Task: estimate the r2SCAN result for Li3Ag3In2 in R3m.
Answer: energy of formation -0.26 eV/atom

Task: estimate the r2SCAN result for TlScOF2 in #123.
Answer: energy of formation -3.09 eV/atom

Task: estimate the r2SCAN+D4 result for HfSbI in #59.
Answer: energy of formation -0.65 eV/atom

Q: What does r2SCAN+rVV10 give for Cs2LiAlAs2 in Ibam?
A: The energy of formation is -0.80 eV/atom.

Q: What does r2SCAN+rVV10 give for MgF2 (magnesium fluoride) in #12?
A: The energy of formation is -3.82 eV/atom.
When MgF2 (P42/mnm) is measured, the formation enthalpy is -1124 kJ/mol, or -3.883 eV/atom (298 K, fluorine bomb calorimetry).

Q: What does r2SCAN give for Ti4Cu2C2N in P-3m1?
A: The energy of formation is -0.86 eV/atom.

Task: estimate the r2SCAN result for Tb2MgPd in P4/mmm.
Answer: energy of formation -0.51 eV/atom

Q: What does r2SCAN give for Ag2PdCl4 (silver tetrachloropalladate) in #64?
A: The energy of formation is -0.65 eV/atom.

Q: What does r2SCAN+D4 give for HfAsTe in #71?
A: The energy of formation is -0.92 eV/atom.

Q: What does r2SCAN+rVV10 give for PdCl2 (palladium(II) chloride) in #12?
A: The energy of formation is -0.67 eV/atom.
Experiment gives PdCl2 (phase not stated) a formation enthalpy of -45.4 kcal/mol (298 K).

Task: estimate the rev-vdW-DF2 result for monoclinic NaSbS2 in C2/c.
Answer: energy of formation -0.74 eV/atom

Task: estimate the r2SCAN result for Mg2Zn2Si5P7 in #3.
Answer: energy of formation -0.33 eV/atom

Task: estimate the r2SCAN result for BaPtSe2 in #127.
Answer: energy of formation -1.37 eV/atom

Q: What does r2SCAN give for tetragonal double perovskite barium holmium tantalate?
A: The energy of formation is -3.50 eV/atom.

Task: estimate the r2SCAN result for ThTl2 in #74.
Answer: energy of formation -0.13 eV/atom

Q: What does r2SCAN+rVV10 give for KGeClF2 in #11?
A: The energy of formation is -2.28 eV/atom.

Task: estimate the r2SCAN result for Cu3Al3Ge8Se14 in #5.
Answer: energy of formation -0.37 eV/atom

Q: What does r2SCAN give for Tl2WO3(TeO3) in #160?
A: The energy of formation is -1.48 eV/atom.

Q: What does r2SCAN give for Tl2Ba2O3 in #166?
A: The energy of formation is -1.87 eV/atom.

Q: What does PBE give for PdPo2 in #164?
A: The energy of formation is -0.24 eV/atom.

Q: What does r2SCAN give for CsGaSiTe4 in #82?
A: The energy of formation is -0.58 eV/atom.

Task: estimate the r2SCAN result for Ca2YbIn2H2 in I4/mmm.
Answer: energy of formation -0.63 eV/atom

Q: What does r2SCAN give for LiZn2Ga in #225?
A: The energy of formation is -0.14 eV/atom.

Task: estimate the r2SCAN+rVV10 result for Ga2S3 in C2/m.
Answer: energy of formation -0.72 eV/atom
In the lab, Ga2S3 (Cc) shows a formation enthalpy of -516 kJ/mol (298 K, thermochemical tables).

Task: estimate the r2SCAN+D4 result for AlSeBr in #31.
Answer: energy of formation -1.14 eV/atom

Task: estimate the r2SCAN result for YPt5P in #123.
Answer: energy of formation -0.87 eV/atom

Task: estimate the r2SCAN+rVV10 result for LiBH4 (lithium borohydride) in #216.
Answer: energy of formation -0.31 eV/atom
Experimentally, LiBH4 (Pnma) has a formation enthalpy of -190 kJ/mol (at 298 K, by solution calorimetry).

Q: What does r2SCAN give for HoPd2Ge2 in #129?
A: The energy of formation is -0.79 eV/atom.

Q: What does r2SCAN give for NaAg2SbO4 in #13?
A: The energy of formation is -1.14 eV/atom.

Q: What does r2SCAN+rVV10 give for Li2AgBiSe3 in #2?
A: The energy of formation is -0.74 eV/atom.

Task: estimate the r2SCAN result for Ba2SeO5 in I4mm.
Answer: energy of formation -2.07 eV/atom

Task: estimate the r2SCAN+rVV10 result for SCl4 (sulfur tetrachloride) in #2.
Answer: energy of formation -0.29 eV/atom